| compound | space group | case | lab value | theory | remark | result |
|---|---|---|---|---|---|---|
| cubic TiRuTe | F-43m | - | - | PBEsol | without LO-TO splitting | highest-frequency Γ mode without LO–TO splitting 236 1/cm |
| delafossite CuGaO$_2$ | R-3m | - | highest zone-centre phonon = 729 cm⁻¹ (rhombohedral delafossite, Raman spectroscopy) | PBEsol | without LO-TO splitting | highest-frequency Γ mode without LO–TO splitting 705 1/cm |
| InGe2Sb | I-42d | - | - | optB88-vdW | - | density of states within about 0.2 eV of the Fermi energy 0.060 states/eV per atom |
| tetragonal ScAl$_5$N$_6$ | P-4m2 | +1.6% equibiaxial strain in (110), other strain components zero | - | GW (G0W0 from r²SCAN) | - | computed bandgap 4.11 eV |
| SrCF | C2/m | - | - | SOGGA11 | without LO-TO splitting | highest-frequency Γ mode without LO–TO splitting 1914 1/cm |
| monoclinic Na$_2$YBiO$_4$ | P2/m | under 5 GPa pressure | - | LDA | - | V/N 13.0 Å³ per atom |
| monoclinic MoSTe | Cm | +1.5% axial strain in the [010] direction | - | rVV10 | - | ΔE vs. the undeformed cell 2.066 meV/atom; uniaxial normal stress (compression negative) 1.902 GPa |
| cubic RhAsSe | P2$_1$3 | - | - | LDA | - | V/N 17.0 Å³ per atom |